When Cd4 Hg2 S1 Te5 [P3m1] (+1% biaxial strain in the (0001) plane) is calculated with TM, the cell volume per atom is 33.3 Å3/atom.
We ran Stillinger-Weber (force field) on zinc telluride (ZnTe) [P6₄22] (+2.25% uniaxial strain along [0001], other dimensions held) (remark: doubtful: it relaxed to a cell whose proportions differ from the given one's by over 8%; without LO-TO splitting) and found that its highest-frequency Γ mode without LO–TO splitting is 230 1/cm. When unstrained ZnTe (F-43m) is measured, the highest zone-centre phonon is 176.8 cm⁻¹ (inelastic neutron scattering at room temperature).
We ran DFT (LDA) on Au1 Mg1 Pt1 Ti1 [F4̄3m] and found that its calculated band gap Eg is 0.00 eV.
We ran r²SCANh on Mg2 Pb2 Se1 Te3 [P4̄m2] and found that its calculated Eg^dir is 1.973 eV.
We ran DFT (LDA) on chalcopyrite AgAlSe2 [I-42d] and found that its E_form is -0.58 eV atom⁻¹.
We ran DFT-r2SCAN on Cd2 O4 Ti1 [C2/m] and found that its CBM effective mass is 0.40 m₀.
When Ba1 O5 Sr4 [I4/mmm] is calculated with MACE-MPA-0 (machine-learned potential), the B0 is 79 GPa.
When damiaoite (PtIn₂) is calculated with PET-OMat-S (machine-learned potential), the cell volume per atom is 22.5 Å3/atom. When it is measured, the volume is 21.37 Å³/atom (diffraction).
When Mo1 P4 Ta1 W2 [P6̄m2] is calculated with PET-OMat-S (machine-learned potential), the G_VRH is 140.7 GPa, the Hill-averaged Young's modulus is 346.9 GPa, the elastic stiffness c11 is 334.9 GPa, the elastic stiffness c12 is 118.3 GPa, the elastic stiffness c13 is 143.4 GPa and the elastic stiffness c33 is 507.9 GPa.
When Pt1 Ta1 [Cmcm] is calculated with DFT-HSE06 (remark: doubtful: it includes the strain energy of another functional's geometry), the relative energy vs. the P4/mmm polymorph is 71.02 meV/atom.
When Ir5 Ni1 [P4/mmm] (-2% biaxial strain in the (110) plane) is calculated with HSE12, the cell volume per atom is 13.0 Å3/atom.
When ScGaAl2N4 [Pm] is calculated with DFT-PBEsol, the E_form is -1.31 eV atom⁻¹.
When silver aluminum sulfide (AgAlS₂) [P3m1] (+1.5% biaxial strain in the (0001) plane) is calculated with DFT-PBEsol, the energy relative to the unstrained structure is 3.579 meV/atom and the half-trace of the in-plane stress tensor (compression negative) is 2.156 GPa.
When Mo4Pt3Rh [Cmm2] is calculated with PET-OMat-S (machine-learned potential), the B0 is 260 GPa.
When RbLiCl2 [P4/nmm] is calculated with DFT-HSE06, the calculated band gap Eg is 6.15 eV.
We ran HSE06+D3 on Cl1 Ga1 S1 [P2₁/m] (on the lattice of AlSCl) and found that its calculated Eg^dir is 4.414 eV.